Crystal	Space group	Case	Theory	Remark	Result	observed
stannite copper cadmium tin sulfide	-	-	r2SCAN meta-GGA	-	theoretical smallest direct gap 0.286 eV	band gap = 1.39 eV (tetragonal)
zinc blende ZnS	-	uniaxial [001] strain of +2%, laterally clamped	Stillinger-Weber (force field)	-	energy relative to the unstrained cell 2.373 meV/atom; uniaxial stress, positive in tension 1.866 GPa	-
MgGeN<sub>2</sub> (magnesium germanium nitride)	R3m	+0.5% [0001] uniaxial strain	HSE06 hybrid DFT	-	theoretical band gap 1.51 eV	MgGeN2 (Pna21): band gap = 4.28 eV (film, optical transmittance)
Ca<sub>2</sub>STe	R3m	-	DFT-LDA	-	volume 34.5 Å³/atom	-
LiSrZnF<sub>6</sub>	P312	(0001)-plane biaxial strain: -0.75%	r2SCAN meta-GGA	-	lattice constant a 5.095 Å; lattice constant c 5.276 Å; density 3.835 g/cm³; mean distance to the nearest neighbour 1.996 Å; shortest distance from Li to its first shell of neighbours 1.981 Å; longest distance from Li to its first shell of neighbours 1.981 Å	-
AuSn<sub>2</sub>In	P4/mmm	-	PET-MAD-S 1.6 (machine-learned potential)	without LO-TO splitting	highest zone-center phonon 128 cm-1	-
InAl<sub>3</sub>P<sub>3</sub>Sb	P3m1	-	r²SCAN+rVV10	-	theoretical band gap 0.72 eV	-
Sn<sub>3</sub>SiGe<sub>4</sub>	Cm	-1.5% [001] uniaxial strain	r²SCAN+SOC	-	density of states within about 0.2 eV of the Fermi level 0.063 states/eV per atom	-
Zr<sub>2</sub>MoPd	P4/mmm	-	r2SCAN meta-GGA	-	density of states within about 0.2 eV of the Fermi level 0.619 states/eV per atom; mean Fermi velocity 4.029 10⁵ m/s	-
NbAl<sub>5</sub>	Cm	-	r2SCAN meta-GGA	-	mean distance from the Nb site to its 12 nearest neighbours 2.836 Å	-
Mg2ZnCdTe4	Pm	-	DFT (PBEsol)	-	volume 32.1 Å³/atom	-
HfPt<sub>2</sub>Au	I4/mmm	-	vdW-DF2	-	density of states within about 0.4 eV of the Fermi level 0.339 states/eV per atom	-